Crystal & Space group & Method & Volume [Å³/atom] & expt. \\
\hline
antiperovskite Ce3AlN & Pm-3m & DFT (r2SCAN) & 23.7 & - \\
Ir2ZnB2 & I4/mmm & DFT (r2SCAN) & 11.1 & volume = 11.08 Å³/atom (diffraction) \\
NaSbSe$_2$ & R$\bar{3}$m, rhombohedral & r2SCAN+rVV10 & 25.4 & - \\
CeMgHg$_2$ intermetallic & Fm$\bar{3}$m, cubic & DFT (r2SCAN) & 24.7 & - \\
LiLa2NbO6 & P21/c & DFT (r2SCAN) & 12.9 & - \\
Ni$_2$ZrAl intermetallic & Fm$\bar{3}$m, cubic & DFT-PBEsol & 13.9 & - \\
lithium tin fluoride (Li$_2$SnF$_6$) & P$\bar{3}$1m, trigonal & DFT (r2SCAN) & 10.6 & - \\
sodium zinc phosphide (NaZnP) & P6$_3$/mmc, hexagonal & DFT (r2SCAN) & 19.9 & - \\